Simulation summary

GGA-PBEsol gives YRh [P63/mmc, no. 194] a formation energy of -0.69 eV per atom. Experiment gives YRh (Pm-3m) a formation enthalpy of -152 kJ/mol.
SOGGA predicts that NiAuAg2 [R3m, no. 160] (remark: doubtful: it includes the strain energy of another functional's geometry) has a formation energy of 0.11 eV per atom.
r²SCAN gives VRuIrGa [F-43m, no. 216] a formation energy of -0.53 eV per atom.
BLYP predicts that AgHfPO5 [C2/c, no. 15] has a formation energy of -2.38 eV per atom.
PBEsol+D3 predicts that ordered Ba0.5Sr0.5AlGaO4 [P-3, no. 147] (remark: doubtful: it includes the strain energy of another functional's geometry) has a formation energy of -2.77 eV per atom.
GGA-PBEsol gives ordered Na0.5Li0.5CaSb0.5P0.5 [Pm, no. 6] a formation energy of -0.82 eV per atom.
SCAN+rVV10 predicts that AgGaSSe [C2/m] (remark: doubtful: it includes the strain energy of another functional's geometry) has a formation energy of -0.19 eV per atom.
MACE-MPA-0 (machine-learned potential) predicts that Lu2O2S [P-3m1] has a formation energy of -3.36 eV per atom.
AM05 predicts that ordered Zr0.5Ti0.5Al3 [P4/mmm, no. 123] has a formation energy of -0.43 eV per atom.
HSE predicts that NbTi3C2Si2 [Pmm2, no. 25] has a formation energy of -0.33 eV per atom.
MACE-MPA-0 (machine-learned potential) predicts that ZnHfS3 [R-3c] has a formation energy of -1.08 eV per atom.
HSE predicts that Li4HfS4 [I-42m] has a formation energy of -1.48 eV per atom.
MS-PBEl gives ZrFeRhGa [F-43m, no. 216] a formation energy of -0.64 eV per atom.
HSE predicts that ordered AuInSe0.5S1.5 [Cm, no. 8] has a formation energy of -0.46 eV per atom.
r²SCAN gives TiRuCN [P-3m1, no. 164] a formation energy of -0.29 eV per atom.
SevenNet-l3i5 (machine-learned potential) gives Mn2CoGa [F-43m, no. 216] a formation energy of -0.07 eV per atom.
GGA-PBEsol gives BaW2Se6 [C2/m] a formation energy of -0.61 eV per atom.
r²SCAN+rVV10 predicts that TiNb2CN2 [P3m1] has a formation energy of -1.10 eV per atom.
HSE gives ordered In0.8Ga0.2P0.4Sb0.6 [R3m, no. 160] a formation energy of -0.23 eV per atom.
PBEsol+D3(BJ) predicts that Li3Au4Zn [P4/mmm] (remark: doubtful: it includes the strain energy of another functional's geometry) has a formation energy of -0.46 eV per atom.
DFT-LDA gives CrAg3Te4 [P-43m, no. 215] a formation energy of 0.09 eV per atom.
PET-OMAD-S (machine-learned potential) gives VTa4MoC6 [P-3m1, no. 164] a formation energy of -0.52 eV per atom.
HSE gives Pd5In2Cu [I4/mmm, no. 139] a formation energy of -0.60 eV per atom.
HSE gives Hf2SnO6 [P-31m, no. 162] (remark: doubtful: two programs disagree under PBEsol) a formation energy of -2.82 eV per atom.
GGA-PBEsol gives La2IrGaSb [P4/mmm] a formation energy of -0.75 eV per atom.
MS2 gives Ti2Al3 [Fdd2, no. 43] (remark: doubtful: it includes the strain energy of another functional's geometry) a formation energy of -0.38 eV per atom.
r²SCAN predicts that KScCdF6 [P312, no. 149] has a formation energy of -3.39 eV per atom.
HSE gives MgCoO2 [P4/mmm, no. 123] (remark: not the ground state; doubtful: it includes the strain energy of another functional's geometry) a formation energy of -2.17 eV per atom.
r²SCAN-L gives Si5C3Ge2 [I-4m2, no. 119] a formation energy of 0.21 eV per atom.
RPA@r²SCAN predicts that SrZn2N2 [P-3m1, no. 164] has a formation energy of -0.43 eV per atom.
DFT-LDA predicts that Ba2Sb2O5 [P21/c, no. 14] has a formation energy of -2.41 eV per atom.
SevenNet-0 (machine-learned potential) gives TaWIr10 [C2/m, no. 12] a formation energy of -0.30 eV per atom.